DFT results

Q: What does OFR2 give for Pt6GaSn (Fm-3m) (at 12 GPa)?
A: The density of states within about 0.2 eV of the Fermi energy is 0.462 states/eV per atom.

Q: What does optB88-vdW give for CaZnGe (P63/mmc)?
A: The density of states within about 0.2 eV of the Fermi energy is 0.181 states/eV per atom.

Task: estimate the DFT-PBEsol result for CrCs₂F₂I₄ (I4/mmm, no. 139).
Answer: density of states within about 0.2 eV of the Fermi energy 0.942 states/eV per atom, spin polarisation of the electronic states near the Fermi level 71.97 % and highest spin moment of any atom 2.325 μ_B

Task: estimate the DFT-PBEsol result for Ru₂B₃ (P6₃/mmc, no. 194) (-1% isotropic strain within the (112̄0) plane).
Answer: V/N 9.1 Å³ per atom
In experiments on unstrained Ru2B3 (P63/mmc), the volume is 9.36 Å³/atom (diffraction).